Calculated properties

Calculations on ZrHf<sub>3</sub>O<sub>8</sub> (Amm2) (under biaxial strain of -0.8% in the (001) plane) with DFT-PBE yield an energy relative to the unstrained cell of 2.784 meV/atom and a mean in-plane stress, positive in tension of -4.599 GPa.

Calculations on ReWO<sub>6</sub> (P4/mmm) with DFT-r2SCAN (remark: doubtful: it includes the strain energy of another functional's geometry) yield a formation energy of -1.95 eV/atom.

Calculations on rock-salt TiN with DFT-PBE (remark: without LO-TO splitting) yield a highest zone-center phonon of 507 cm-1.

With DFT-PBEsol, we obtain for rock-salt GaP (Fm-3m) a volume of 16.5 Å³/atom. In experiments on GaP (F-43m), the volume is 20.24 Å³/atom (diffraction).

Calculations on Mg2Ge2N3Cl3 (R3) with DFT-PBEsol yield a computed smallest direct gap of 1.849 eV.

With DFT-PBEsol, we obtain for Ni<sub>4</sub>Fe<sub>3</sub>Mn (P2/m) (under biaxial strain of -1.5% in the (001) plane) a longest distance from Mn to its first shell of neighbours of 2.485 Å and a strain normal to the (001) plane of 0.603 %.

With MACE-MPA-0 (machine-learned potential), we obtain for Sn<sub>6</sub>CO (P312) (remark: doubtful: it relaxed to a cell whose proportions differ from the given one's by over 8%; without LO-TO splitting) a highest zone-center phonon of 252 cm-1.

With DFT-r2SCAN, we obtain for Ni<sub>3</sub>RuSi<sub>8</sub> (Cmmm) a density of states within about 0.4 eV of the Fermi level of 0.209 states/eV per atom.

Calculations on MoWTi2S8 (P3m1) (+1.2% shear strain between [1-100] and [11-20]) with GFN1-xTB (tight binding) yield a density of states within about 0.4 eV of the Fermi level of 0.385 states/eV per atom, an energy relative to the unstrained cell of 0.408 meV/atom and a shear stress of 0.628 GPa.

Calculations on Ag<sub>3</sub>Au (Cmmm) (+3% [001] uniaxial strain) with DFT-PBE yield a volume of 17.9 Å³/atom.

With PET-OMat-S (machine-learned potential), we obtain for TiGeSi4N8 (I-4) (remark: without LO-TO splitting) a highest zone-center phonon of 882 cm-1.

With DFT (LDA), we obtain for HfTi3Si4 (Pmmm) a density of states within about 0.2 eV of the Fermi level of 0.532 states/eV per atom.

Calculations on Mn<sub>2</sub>BaSb<sub>2</sub> (I4/mmm) (+2.4% [110] uniaxial strain) with DFT-PBEsol (remark: not the ground state) yield a mean transverse strain of -0.869 %.

Calculations on Bi (P4/nmm) with SCAN (remark: doubtful) yield a volume of 34.0 Å³/atom. In the lab, Bi (R-3m) shows a volume of 35.38 Å³/atom (diffraction).

Calculations on a nanosheet of ZnSnTe<sub>2</sub> with DFT-PBE yield a hole mass (harmonic mean over directions) of 0.186 m_e.

With GW (G0W0@PBE), we obtain for Sc2InAlN4 (P2/m) (-1% biaxial strain in the (001) plane) a computed smallest direct gap of 2.638 eV.

Calculations on hexagonal La<sub>2</sub>O<sub>3</sub> (under biaxial strain of -1.6% in the (0001) plane) with PET-OMat-S+D3(BJ) (machine-learned potential) yield a volume of 16.0 Å³/atom. In experiments on unstrained La2O3 (Ia-3), the volume is 18.62 Å³/atom (diffraction).

Calculations on Sn<sub>2</sub>AgAuLi<sub>2</sub> (P-6m2) with DFT (LDA) yield a formation energy of -0.39 eV/atom.

Calculations on Ga2AlPAs2 (Imm2) (+0.5% biaxial strain in the (001) plane) with DFT-PBE yield a lattice constant a of 4.025 Å, a lattice constant b of 12.07 Å, a lattice constant c of 5.633 Å, a density of 4.213 g/cm³, a mean distance to the nearest neighbour of 2.428 Å and a shortest distance from P to its first shell of neighbours of 2.399 Å.

Calculations on rhombohedral NbKO<sub>3</sub> (R3m) with HSE06@PBE yield a computed smallest direct gap of 5.179 eV.

With GFN1-xTB (tight binding), we obtain for SnSi<sub>2</sub>Ge<sub>3</sub> (P3m1) (+1% [0001] uniaxial strain) a lowest optical phonon at the zone centre (negative if imaginary) of 39.38 cm⁻¹.

Calculations on Pb2Si3C3Sn2 (P3m1) with DFT (LDA) yield a density of states within about 0.2 eV of the Fermi level of 0.332 states/eV per atom.

Calculations on Si<sub>2</sub>CGe (P3m1) with DFT-r2SCAN yield a density of states within about 0.4 eV of the Fermi level of 0.202 states/eV per atom.

With PBE+D3(BJ), we obtain for Be<sub>2</sub>AsI (P3m1) a lowest optical phonon at the zone centre (negative if imaginary) of 52.03 cm⁻¹, a mean electronic relative permittivity of 6.650, a long-wavelength refractive index (mean over directions) of 2.579 and a birefringence (extraordinary less ordinary index) of -0.080.